DFT results

Q: What does MACE-MPA-0 (machine-learned potential) give for orthorhombic B6Mo5 [#65] ((001)-plane biaxial strain: +3%, cell clamped out of plane)?
A: The E_strain is 42.98 meV atom⁻¹ and the average in-plane normal stress (+ tensile, − compressive) is 21.12 GPa.

In experiments on GeMgO3 (Pbca) at ambient pressure, the optical gap is 5.68 eV (polycrystal, 295 K, diffuse reflectance).
Q: What does revPBE+D3(BJ) give for ilmenite-type GeMgO3 (3 GPa)?
A: The calculated lowest direct band-gap energy E_dir is 3.981 eV.

As measured, unstrained NaNO2 (Imm2) has a volume of 13.92 Å³/atom (diffraction).
Task: estimate the PET-OMat-S (machine-learned potential) result for NaNO2 [Imm2] (-1.2% biaxial strain in the (100) plane).
Answer: average volume per atom 13.8 A^3/atom

Q: What does LAK give for tetragonal BaO6PbRu2 [#132]?
A: The magnetic moment per atom is 0.41 μ_B/atom.

Task: estimate the LDA result for tetragonal AuCs2I6Sb [#123] (remark: doubtful: it includes the strain energy of another functional's geometry).
Answer: heat of formation -1.02 eV/atom

Task: estimate the GGA-PBEsol result for tetragonal InN4Sc2Y [#123] (remark: doubtful).
Answer: m_h* (harmonic average over directions) 0.550 m₀

Q: What does GGA-PBE give for tetragonal NbO6Pb2Sn [#123]?
A: The average volume per atom is 14.1 A^3/atom.

In the lab, AsCu3S4 (Pmn21) shows a = 7.426, b = 6.452, c = 6.163 Å (diffraction, on the paper's own axes). In the lab, unstrained AsCu3S4 (enargite, Pmn21) shows a density of 4.463 g/cm³ (299 K).
Task: estimate the GGA-PBEsol result for enargite (AsCu3S4) (under biaxial strain of +1.5% in the (001) plane).
Answer: lattice constant a 7.443 Å, b 6.458 Å, unit-cell parameter c 6.035 Å, calculated density 4.509 g cm⁻³, average nearest-neighbour interatomic distance 2.262 Å and distance from copper to the closest atom in its first coordination shell 2.259 Å

Measurements on MnNi3 (Pm-3m) find an ordered moment of 3.18 μB (Cu3Au type, ordered, for Mn, 298 K, neutron diffraction).
Q: What does r²SCAN give for L12 MnNi3 [#221]?
A: The average DOS within approximately ±0.2 eV of the Fermi level is 0.453 states/eV per atom, the mean Fermi speed is 4.253 10⁵ m/s, the spin polarisation in the vicinity of the Fermi level is -29.08 % and the largest on-site spin moment is 3.564 μ_B.

Task: estimate the SCAN result for orthorhombic AlAs2In2N [#44] (strained +2.4% in shear between [001] and [010]).
Answer: average DOS within approximately ±0.2 eV of the Fermi level 0.052 states/eV per atom

Task: estimate the PBE+D3(BJ) result for CuPt-ordered AsGa2P (remark: without LO-TO splitting).
Answer: top zone-centre optical mode 356 cm⁻¹

Q: What does GFN1-xTB (tight binding) give for trigonal AlGaIn2N4 [#156] (P3m1 ordering, 10% unlike pairs)?
A: The energy relative to the P3m1 ordering with 20% unlike pairs is 26.65 meV atom⁻¹.